{"formula": "Na2AgAuF8", "sg": "Fmmm", "xc": "PBEsol", "volume per atom [Å³/atom]": 13.8}
{"formula": "BaSrO8", "sg": "C2", "xc": "r²SCAN", "volume per atom [Å³/atom]": 13.2}
{"formula": "TiPtAl2", "sg": "P4/mmm", "xc": "PBEsol", "volume per atom [Å³/atom]": 15.0}
{"formula": "Ga3SbAs2", "sg": "I-4m2", "xc": "PBEsol", "volume per atom [Å³/atom]": 24.6}
{"formula": "B6N2P2SbAs", "sg": "P1", "xc": "r²SCAN", "volume per atom [Å³/atom]": 11.9}
{"formula": "CdZn4S5", "sg": "R3m", "xc": "r²SCAN", "volume per atom [Å³/atom]": 20.6}
{"formula": "Sr4SbPBr2", "sg": "I-4m2", "case": "at 4 GPa", "xc": "r²SCAN+SOC", "volume per atom [Å³/atom]": 30.7}
{"formula": "LaPtGe2Sn", "sg": "I4mm", "xc": "PBEsol", "volume per atom [Å³/atom]": 21.7}
{"formula": "PdSe2F", "sg": "C2221", "case": "+1% [100] uniaxial strain", "xc": "HSE06", "volume per atom [Å³/atom]": 19.1}
{"formula": "Ba2CrSbO6", "sg": "Fm-3m", "case": "+1.5% biaxial strain in the (111) plane", "xc": "PET-OMat-S (machine-learned potential)", "volume per atom [Å³/atom]": 14.0}
{"formula": "MgTe", "sg": "R3m", "xc": "r²SCAN", "volume per atom [Å³/atom]": 33.8, "experiment": "MgTe (P63mc): volume = 33.00 Å³/atom (diffraction)"}
{"formula": "Cu3Sn", "sg": "P63/mmc", "case": "+3% (11-20) biaxial strain", "xc": "BEEF-vdW", "volume per atom [Å³/atom]": 15.4, "experiment": "unstrained Cu3Sn (Cmcm): volume = 14.28 Å³/atom (293 K, diffraction)"}